TiSnS2Se2 (C2/m) | rVV10 | bulk modulus: 37 GPa
B5P2As2Sb (R3m) | r2SCAN meta-GGA | hole mass (harmonic mean over directions): 0.298 m_e
SrMg2Ir4Si4 (I-42m), at 7.5 GPa | MACE-MPA-0 (machine-learned potential) | volume: 17 Å³/atom
In2Br3I3 (P-6), at 3 GPa | DD-RSH-CAM | calculated smallest direct gap: 2.733 eV
Ni3AuIn2 (P6/mmm) | RPA@r²SCAN | energy of formation: 0.0 eV/atom
Ru3Ag2Co7 (P3m1) | DFT (PBEsol) | density of states within about 0.4 eV of the Fermi level: 1.020 states/eV per atom | spin polarisation near the Fermi level: -28.49 % | largest spin moment on one atom: 1.670 μB
Bi2Ge2O7 (Fd-3m) | DFT (PBEsol) | mean electron mass: 0.57 m_e
Er2CCl2 (P-3m1) | r²SCAN+D3(BJ) | net moment: 1.2 μB/atom
GdTe2 (P4/nmm), +2% uniaxial strain along [001], other dimensions held | mBEEF | calculated band gap: 0.0 eV
ScBi3Al2O9 (C2/m) | DFT (PBEsol) (remark: doubtful) | hole mass (harmonic mean over directions): 1.566 m_e
In3GaP2Sb2 (Pm) | r2SCAN meta-GGA | density of states within about 0.2 eV of the Fermi level: 0.067 states/eV per atom
Al7P6Sb (Cm) | r2SCAN meta-GGA | mean distance from the Al site to its 4 nearest neighbours: 2.414 Å
WMo3S4Se2Te2 (P3m1), P3m1 order with 4% unlike pairs | r²SCAN+D3(BJ) | calculated band gap: 0.0 eV
6H-ZnS (P63mc), +3% uniaxial strain along [11-20] | SevenNet-l3i5 (machine-learned potential) | volume: 20 Å³/atom; vs lab value: unstrained ZnS (4-layer polytype, P63mc): volume 19.81 Å³/atom (diffraction)
Al2Ga2N3As (P3m1), -3.6% uniaxial strain along [0001] | OFR2 | volume: 13 Å³/atom
Lu2Co3NiSi4 (C222) | r2SCAN meta-GGA (remark: doubtful: it includes the strain energy of another functional's geometry) | energy of formation: -0.8 eV/atom